Calculated properties

| Compound | Space group | System | Functional | Remark | Theoretical band gap [eV] | expt. |
|---|---|---|---|---|---|---|
| RuMg2H6 | R-3, rhombohedral | - | an optimally tuned hybrid with spin-orbit coupling | - | 4.8 | - |
| lutetium oxychloride | P4/nmm, tetragonal | - | r2SCAN+D4 | - | 5.5 | - |
| GaCu2KS3 | Ama2, orthorhombic | - | r2SCAN | - | 0.5 | - |
| SnCaSr | Pnma, orthorhombic | - | r2SCAN | - | 0.6 | - |
| Pt4Mg2Si | I4/mmm, tetragonal | - | r2SCAN | - | 0.0 | - |
| Ba3Ge2O4Te3 | R3m, rhombohedral | - | r2SCAN | - | 1.9 | band gap 2.08 eV (trigonal) |
| Sn2Rb2O3 | C2/c, monoclinic | - | r2SCAN+rVV10 | - | 1.3 | - |
| yttrium oxysulfate | C2/c, monoclinic | - | HSE06 | - | 7.0 | - |
| Hg2MoO4·H2O | P-1 | no spin | r2SCAN+rVV10 | - | 2.1 | - |
| elpasolite ErNaRb2F6 | - | - | r2SCAN | 4f levels left out | 7.6 | - |
| defect chalcopyrite mercury thiogallate | - | - | r2SCAN | - | 2.0 | band gap 2.84 eV (300 K, same data interpreted as direct gap, unpolarized, optical measurements) |
| delafossite AgLuO2 | - | - | HSE06 | - | 3.5 | - |
| cubic potassium tantalate | - | - | HSE06 | - | 3.6 | band gap 3.5 eV (perovskite) |
| NaSbBr4 | Pnna, orthorhombic | - | HSE06 | - | 3.3 | - |
| Lu2Si2O7 | C2/m | - | HSE06 | - | 6.5 | optical gap 7.15 eV (10 K, exciton peak in synchrotron VUV luminescence excitation) |
| Ag2PtLi2 | R-3m, rhombohedral | - | r2SCAN | - | 0.0 | - |
| PtK2Te2 | Immm, orthorhombic | - | HSE06 | - | 1.5 | - |
| Zn3Ag2Sc | P4/mmm, tetragonal | - | r2SCAN+rVV10 | - | 0.0 | - |
| AgPS3 | C2/m, monoclinic | - | HSE06 | - | 2.3 | - |
| CuIrCaH6 | R3m, rhombohedral | - | r2SCAN | - | 2.1 | - |
| WI4Cl2 | P-1, triclinic | - | HSE06 | - | 0.3 | - |
| CsKSc2O4 | Pm | - | HSE06 | - | 4.6 | - |
| NaC2O2 | P2_1/c, monoclinic | - | r2SCAN+rVV10 | - | 2.9 | - |
| Zr5Li8S14 | C2/m, monoclinic | - | HSE06 | - | 1.9 | - |